Simulation summary

Task: estimate the PBEsol result for TiNbRu [I4mm].
Answer: V/N 15.4 Å³ per atom

Q: What does r²SCAN+SOC give for Ba3Zn2As4 [C2/m]?
A: The V/N is 28.1 Å³ per atom.
Measurements on it find a volume of 28.08 Å³/atom (296 K, diffraction).

Q: What does LAK give for Sr2TlTaO6 [Fm-3m]?
A: The V/N is 14.7 Å³ per atom.

Q: What does PET-OMat-S (machine-learned potential) give for tetragonal Ru2Sc3Zn [P4/mmm, #123]?
A: The V/N is 17.5 Å³ per atom.

Task: estimate the LDA result for CaMg2Sb2 [P-3m1] (at 6 GPa).
Answer: V/N 24.1 Å³ per atom
In the lab, CaMg2Sb2 (P-3m1) at ambient pressure shows a volume of 28.51 Å³/atom (diffraction).

Q: What does AM05 give for monoclinic B2O4SSeY2 [Cm, #8]?
A: The V/N is 18.8 Å³ per atom.

Task: estimate the r2SCAN result for L12 FePd3.
Answer: V/N 14.4 Å³ per atom

Q: What does vdW-DF3-opt1 give for trigonal Al2LaPt2Sc [P-3m1, #164] (at 4 GPa)?
A: The V/N is 19.1 Å³ per atom.